First-principles data

When Zr4PSe5 (space group C2/m) (+1.6% biaxial strain in the (001) plane) is calculated with GGA-PBEsol, the average volume per atom is 22.7 Å^3/atom.
When Br3Np (space group P6_3/m) is calculated with N12, the average volume per atom is 29.7 Å^3/atom. As measured, it has a volume of 29.73 Å³/atom (diffraction).
When CHfSiTi (space group Pm) (+2% biaxial strain in the (100) plane) is calculated with PET-OMAD-S (machine-learned potential), the average volume per atom is 14.2 Å^3/atom.
We ran r²SCAN on Ti6NbAl5 (space group Cmmm) (+1.6% biaxial strain in the (010) plane) and found that its average volume per atom is 16.6 Å^3/atom.
When H4Si (space group I-43m) is calculated with optB88-vdW, the average volume per atom is 13.2 Å^3/atom.
We ran HSE on Al5Mo (space group R-3c) and found that its average volume per atom is 15.2 Å^3/atom. Experimentally, it has a volume of 15.47 Å³/atom (diffraction).
We ran r²SCAN on Al5Pd2Pt (space group I4/mmm) and found that its average volume per atom is 14.5 Å^3/atom.
When Ti4InN2S (space group P-6m2) (-1.2% biaxial strain in the (11-20) plane) is calculated with r²SCAN, the average volume per atom is 13.0 Å^3/atom.
We ran HSE on Al4Co5Si (space group P4/mmm) (remark: doubtful) and found that its average volume per atom is 11.2 Å^3/atom.
We ran r²SCAN on Co2Cr2Nb3V (space group Cmmm) and found that its average volume per atom is 13.7 Å^3/atom.
We ran GGA-PBEsol on TiNbCr2N4 (space group Pmm2) (at 4.5 GPa) and found that its average volume per atom is 9.0 Å^3/atom.
We ran PET-MAD-S 1.6 (machine-learned potential) on CdPb2S6Sn3 (space group C2/m) and found that its average volume per atom is 25.1 Å^3/atom.
We ran r²SCAN on Ba3O9Sc4 (space group R-3) (-3% biaxial strain in the (0001) plane) and found that its average volume per atom is 13.8 Å^3/atom.
When C4GaTi8 (space group I4/m) is calculated with GGA-PBEsol, the average volume per atom is 13.0 Å^3/atom.
When wurtzite PoZn is calculated with DFT-LDA, the average volume per atom is 30.8 Å^3/atom. Measurements on PoZn (F-43m) find a volume of 31.39 Å³/atom (diffraction).
We ran r²SCAN on Hf3Nb3Pt2 (space group Pmm2) and found that its average volume per atom is 18.3 Å^3/atom.
We ran rVV10 on C12H12Br2Cl2AuN2 (space group P-1) and found that its average volume per atom is 12.2 Å^3/atom.
When CaSe2Te (space group P4mm) is calculated with r²SCAN, the average volume per atom is 27.6 Å^3/atom.
We ran GGA-PBEsol on F6MgTi (space group Fm-3m) and found that its average volume per atom is 14.2 Å^3/atom.
We ran BLYP on AlCu2Rh2Ti3 (space group Pmm2) (+2.4% biaxial strain in the (001) plane) and found that its average volume per atom is 15.6 Å^3/atom.
When Se2Sn (space group R-3m) is calculated with SevenNet-l3i5+D3(BJ) (machine-learned potential), the average volume per atom is 26.6 Å^3/atom. When Se2Sn (P-3m1) is measured, the volume is 25.64 Å³/atom (diffraction).
We ran GGA-PBEsol on In2S6Zr3 (space group C2/m) (-1.5% biaxial strain in the (010) plane) and found that its average volume per atom is 21.9 Å^3/atom.
When WN2 (space group R-3m) is calculated with HSE03, the average volume per atom is 9.6 Å^3/atom.
We ran SevenNet-l3i5 (machine-learned potential) on ordered BaSi0.5Ge0.5Te3 (space group P-1) (P-1 order with 0% unlike pairs) and found that its average volume per atom is 38.7 Å^3/atom.